formula  symmetry  system  measured  method  remark  result
B5N3PAs  Imm2  neutral P-on-As antisite, 50-atom cell  -  DFT-HSE06  -  theoretical width of the largest electronic gap close to E<sub>F</sub> 1.443 eV; theoretical gap between the highest occupied and lowest unoccupied levels 1.443 eV
BaPbOsO6  P312  neutral Xe interstitial, 27-atom cell  -  DFT-HSE06  -  theoretical width of the largest electronic gap close to E<sub>F</sub> 1.090 eV; theoretical gap between the highest occupied and lowest unoccupied levels 0.826 eV
rhombohedral scandium fluoride  R-3c, rhombohedral  -  -  r2SCAN-L  -  theoretical width of the largest electronic gap close to E<sub>F</sub> 6.440 eV; theoretical gap between the highest occupied and lowest unoccupied levels 6.440 eV
keatite (silica)  -  Se<sub>O</sub> center (site 1 of 3), 1/24 substitution  undoped SiO2 (hexagonal, P3121): band gap = 8.9 eV (direct)  r2SCAN0  -  theoretical width of the largest electronic gap close to E<sub>F</sub> 6.491 eV; theoretical gap between the highest occupied and lowest unoccupied levels 6.491 eV
ordered ZnS<sub>0.25</sub>Se<sub>0.75</sub>  P3m1, trigonal  -  -  v2-sregTM  -  theoretical width of the largest electronic gap close to E<sub>F</sub> 1.731 eV; theoretical gap between the highest occupied and lowest unoccupied levels 1.731 eV
ZnInAlTe<sub>4</sub>  I-4, tetragonal  Pb<sub>Al</sub> center, 1/5 substitution  -  DFT-PBEsol  -  theoretical width of the largest electronic gap close to E<sub>F</sub> 0.562 eV; theoretical gap between the highest occupied and lowest unoccupied levels 0.052 eV
SrAgVO<sub>4</sub>  P2<sub>1</sub>/m, monoclinic  Mg<sub>Ag</sub> center, 1/4 substitution  -  DFT-HSE06  doubtful: a missing or small moment may come from starting with too little spin, or none  theoretical width of the largest electronic gap close to E<sub>F</sub> 3.600 eV; theoretical gap between the highest occupied and lowest unoccupied levels 0.000 eV
SbTe  P-3m1, trigonal  Li<sub>Sb</sub> center (site 2 of 3), 4.17% Li doping  -  vdW-DF2  -  theoretical width of the largest electronic gap close to E<sub>F</sub> 0.233 eV; theoretical gap between the highest occupied and lowest unoccupied levels 0.000 eV
BaBi<sub>2</sub>Al<sub>2</sub>O<sub>7</sub>  R32, rhombohedral  -  -  EV93  -  theoretical width of the largest electronic gap close to E<sub>F</sub> 3.887 eV; theoretical gap between the highest occupied and lowest unoccupied levels 3.887 eV
InGa7Te2Se6  P1  neutral Ga vacancy (site 1 of 7), 32-atom cell  -  HISS  -  theoretical width of the largest electronic gap close to E<sub>F</sub> 0.976 eV; theoretical gap between the highest occupied and lowest unoccupied levels 0.000 eV
ordered Ga<sub>0.75</sub>Al<sub>0.25</sub>As  P3m1, trigonal  Te<sub>As</sub> center (site 6 of 8), 1/24 substitution  Ga0.75Al0.25As (alloy, F-43m): band gap = 1.81 eV (film, 300 K, direct, reflectivity)  DFT-HSE06  -  theoretical width of the largest electronic gap close to E<sub>F</sub> 1.161 eV; theoretical gap between the highest occupied and lowest unoccupied levels 0.000 eV
tausonite (STO)  -  -  band gap = 3.2 eV (298 K)  MGGAC  -  theoretical width of the largest electronic gap close to E<sub>F</sub> 2.511 eV; theoretical gap between the highest occupied and lowest unoccupied levels 2.511 eV
CsCeCdSe3  Cmcm  I substituting for Se (4-fold site), 1 in 18  undoped CsCeCdSe3 (orthorhombic, Cmcm): band gap = 2.4 eV  B3LYP  doubtful  theoretical width of the largest electronic gap close to E<sub>F</sub> 2.720 eV
Zn<sub>4</sub>SnGeO<sub>8</sub>  I-4m2, tetragonal  Cd<sub>Zn</sub> center, 1/8 substitution  -  DFT-HSE06  -  theoretical width of the largest electronic gap close to E<sub>F</sub> 2.543 eV; theoretical gap between the highest occupied and lowest unoccupied levels 2.543 eV
In<sub>4</sub>Al<sub>3</sub>P<sub>7</sub>  R3m, rhombohedral  O<sub>i</sub><sup>0</sup> center, 42-atom supercell  -  r2SCAN0  -  theoretical width of the largest electronic gap close to E<sub>F</sub> 2.531 eV; theoretical gap between the highest occupied and lowest unoccupied levels 2.531 eV
In<sub>8</sub>Te<sub>2</sub>Se<sub>3</sub>S<sub>3</sub>  Pm, monoclinic  -  -  HSE06+D3(BJ)  -  theoretical width of the largest electronic gap close to E<sub>F</sub> 1.273 eV; theoretical gap between the highest occupied and lowest unoccupied levels 1.273 eV
In<sub>4</sub>GaAl<sub>3</sub>N<sub>8</sub>  Pm, monoclinic  Cd<sub>In</sub> center (site 2 of 4), 1/8 substitution  -  DFT-PBEsol  -  theoretical width of the largest electronic gap close to E<sub>F</sub> 0.931 eV; theoretical gap between the highest occupied and lowest unoccupied levels 0.000 eV
potassium tetrafluorobromate  I4/mcm, tetragonal  -  -  SCAN0  -  theoretical width of the largest electronic gap close to E<sub>F</sub> 6.100 eV; theoretical gap between the highest occupied and lowest unoccupied levels 6.100 eV
Cd<sub>3</sub>Se<sub>2</sub>Te  Fdd2, orthorhombic  S<sub>Se</sub> center (site 2 of 3), 1/8 substitution  -  DFT-PBEsol  -  theoretical width of the largest electronic gap close to E<sub>F</sub> 0.503 eV; theoretical gap between the highest occupied and lowest unoccupied levels 0.503 eV
Ac<sub>2</sub>SH<sub>4</sub>  R-3m, rhombohedral  Vac<sub>Ac</sub><sup>0</sup> center, 49-atom supercell  -  DFT-HSE06  -  theoretical width of the largest electronic gap close to E<sub>F</sub> 1.375 eV; theoretical gap between the highest occupied and lowest unoccupied levels 0.988 eV; total magnetic moment per cell 3 μB; maximum site-projected spin moment 0.044 μB
delafossite AgAlO2  R-3m  S substituting for O, 1 in 26  undoped AgAlO2 (R-3m): optical gap = 3.6 eV (powder, diffuse reflectance)  r2SCAN+D4  doubtful: the cell isn't fully relaxed  theoretical width of the largest electronic gap close to E<sub>F</sub> 1.795 eV; theoretical gap between the highest occupied and lowest unoccupied levels 1.795 eV
double perovskite Ba<sub>2</sub>MoNiO<sub>6</sub>  -  -  -  DFT-r2SCAN  not the ground state  theoretical width of the largest electronic gap close to E<sub>F</sub> 2.109 eV; theoretical gap between the highest occupied and lowest unoccupied levels 2.109 eV
AgCd<sub>2</sub>AlTe<sub>4</sub>  I-42m, tetragonal  Ge<sub>Al</sub> center, 1/4 substitution  -  DFT-r2SCAN  -  theoretical width of the largest electronic gap close to E<sub>F</sub> 0.501 eV; theoretical gap between the highest occupied and lowest unoccupied levels 0.000 eV
two-layer pseudowollastonite (calcium metasilicate)  C2/c, monoclinic  -  -  OFR2  -  theoretical width of the largest electronic gap close to E<sub>F</sub> 4.785 eV; theoretical gap between the highest occupied and lowest unoccupied levels 4.785 eV
NbS<sub>2</sub>Br<sub>2</sub>  -  Te<sub>Br</sub> center in a sheet, 1/12 substitution  -  sX-LDA  doubtful  theoretical width of the largest electronic gap close to E<sub>F</sub> 1.117 eV
SrYCuS<sub>3</sub>  Cmcm, orthorhombic  Sc<sub>Y</sub> center, 1/6 substitution  -  HSEsol  -  theoretical width of the largest electronic gap close to E<sub>F</sub> 2.281 eV; theoretical gap between the highest occupied and lowest unoccupied levels 2.281 eV
BaSr<sub>2</sub>Ti<sub>3</sub>O<sub>9</sub>  P4/mmm, tetragonal  -  -  DFT-HSE06  -  theoretical width of the largest electronic gap close to E<sub>F</sub> 3.181 eV; theoretical gap between the highest occupied and lowest unoccupied levels 3.181 eV
HfTiSi<sub>2</sub>O<sub>8</sub>  C222, orthorhombic  Vac<sub>O</sub><sup>0</sup> center (site 2 of 3), 48-atom supercell  -  DFT-HSE06  -  theoretical width of the largest electronic gap close to E<sub>F</sub> 2.398 eV; theoretical gap between the highest occupied and lowest unoccupied levels 2.398 eV
LiAlSi<sub>2</sub>O<sub>6</sub>  C222, orthorhombic  Vac<sub>O</sub><sup>0</sup> center (2-fold site), 40-atom supercell  -  DFT (LDA)  -  theoretical width of the largest electronic gap close to E<sub>F</sub> 4.698 eV; theoretical gap between the highest occupied and lowest unoccupied levels 4.698 eV
Hg2PCl2  C2/m  -  -  optPBE-vdW  -  theoretical width of the largest electronic gap close to E<sub>F</sub> 1.357 eV; theoretical gap between the highest occupied and lowest unoccupied levels 1.357 eV
Mg4P6N12S  I-43m  -  -  DFT (LDA)  -  theoretical width of the largest electronic gap close to E<sub>F</sub> 4.771 eV; theoretical gap between the highest occupied and lowest unoccupied levels 4.771 eV
zinc gallate  Imma, orthorhombic  Mg<sub>Zn</sub> center, 1/4 substitution  -  DFT-HSE06  -  theoretical width of the largest electronic gap close to E<sub>F</sub> 3.495 eV; theoretical gap between the highest occupied and lowest unoccupied levels 3.495 eV